Computed values

PBEsol run on CuAu-ordered Ga2PAs (P-4m2), +1% biaxial strain in the (001) plane finished: calculated energy gap = 0.56 eV; vs lab value: unstrained Ga2PAs (alloy, F-43m): band gap = 2.0 eV (300 K)
PBEsol run on Ag2CrO4 (No. 63), at the lattice parameters of Na2CrO4 finished: harmonic average of the effective mass of holes over crystal directions = 1.220 m_0
PBEsol run on HfSnGe2O8 (No. 65) finished: lowest optical phonon frequency at Γ (imaginary shown as negative) = 87.85 cm⁻¹, direction-averaged optical dielectric constant = 4.614, long-wavelength refractive index n∞ averaged over polarisation directions = 2.148
PBEsol run on Hf2TiC3 (No. 10) finished: length of lattice vector a = 5.527 angstrom, b lattice parameter = 3.195 angstrom, length of lattice vector c = 7.816 angstrom, density ρ = 10.61 g/cm3, average nearest-neighbor distance ⟨dNN⟩ = 2.236 angstrom, conventional-cell β = 90.05 °
PBE run on CdCl2, free-standing 2D crystal finished: CBM depth below vacuum = 4.18 eV
PET-OMat-S (machine-learned potential) run on Ag3ClBr2 (No. 187) finished: formation energy from the elements = -0.45 eV per atom
PBE run on Na2Ca2SbAs (Pmm2) finished: mean atomic volume = 28.8 Å^3/atom
PBEsol run on PtNi7Ge7Si (Cm) finished: density of states N(E) averaged over approximately EF ± 0.4 eV = 0.305 states/eV per atom
PBE run on ZnSnO3 (R3c) finished: lowest optical phonon frequency at Γ (imaginary shown as negative) = 103.7 cm⁻¹
revTPSS run on TiGe (No. 216) finished: calculated minimum direct energy gap = 0.152 eV
PET-MAD-S 1.6 (machine-learned potential) run on W2Mo (No. 69), uniaxially strained by +0.75% along [010] finished: mean atomic volume = 15.9 Å^3/atom
PBEsol run on ordered RuSi0.25Ge0.75 (No. 146) finished: lowest optical phonon frequency at Γ (imaginary shown as negative) = 126.5 cm⁻¹